First-principles data

Calculations on Ti$_{3}$NbO$_{8}$ [Immm] ((001) in-plane biaxial strain of -1.5%) with PBEsol yield a lattice constant a of 5.840 Å, a lattice constant b of 6.460 Å, a lattice constant c of 6.650 Å, a density of 4.825 g/cm³, a mean distance to the nearest neighbour of 1.947 Å and a shortest distance from Ti to its first shell of neighbours of 1.922 Å. Calculations on GaIn$_{2}$N$_{3}$ [Cm] with MACE-MPA-0 (machine-learned potential) yield a volume of 14.5 Å³ per atom. Calculations on Pd$_{4}$SiGe$_{3}$ [P2$_{1}$/m] (under 9 GPa pressure) with PBE yield a calculated band gap of 0.00 eV. Calculations on BiNaO$_{3}$ [R3c] with PBE yield a calculated smallest direct gap of 0.549 eV. With r2SCAN, we obtain for wolframite-type WNiO$_{4}$ ((001) in-plane biaxial strain of -0.75%) a longest distance from Ni to its first shell of neighbours of 2.047 Å and a strain normal to the (001) plane of 0.565 %. With optB88-vdW, we obtain for WC-type NbN ((0001) in-plane biaxial strain of +2%) a lowest optical phonon at the zone centre (negative if imaginary) of 483.9 cm⁻¹. Calculations on LuAsO$_{4}$ [I4$_{1}$/amd] with PBEsol yield a density of 7.010 g/cm³, a mean distance to the nearest neighbour of 1.793 Å, a lattice constant a of 6.920 Å, a lattice constant c of 6.210 Å and a mean distance from the As site to its 4 nearest neighbours of 1.707 Å. When LuAsO4 (I41/amd) is measured, a = 6.952, c = 6.23 Å (zircon). Calculations on W$_{2}$SSe$_{3}$ [P3m1] with HSE06@PBE yield a calculated band gap of 1.24 eV. Calculations on ZrTiO$_{4}$ [P4/nbm] with PBE yield an electron effective mass of 3.13 electron masses. With PBEsol, we obtain for ilmenite-type TaLiO$_{3}$ ([11-20], [0001] shear strain component = +3.6%) a calculated band gap of 4.38 eV. In the lab, unstrained TaLiO3 (R3c) shows a band gap of 4.8 eV (powder, UV-vis diffuse reflectance). With MACE-MPA-0 (machine-learned potential), we obtain for Nb$_{2}$V$_{4}$N$_{3}$ [C2/m] a bulk modulus of 264 GPa. With PBEsol, we obtain for InScGa$_{2}$O$_{6}$ [R3] ((0001) in-plane biaxial strain of -3%) a lattice constant a of 5.030 Å, a lattice constant c of 14.40 Å, a density of 6.238 g/cm³, a mean distance to the nearest neighbour of 1.949 Å, a shortest distance from Ga to its first shell of neighbours of 1.918 Å and a longest distance from Ga to its first shell of neighbours of 2.037 Å.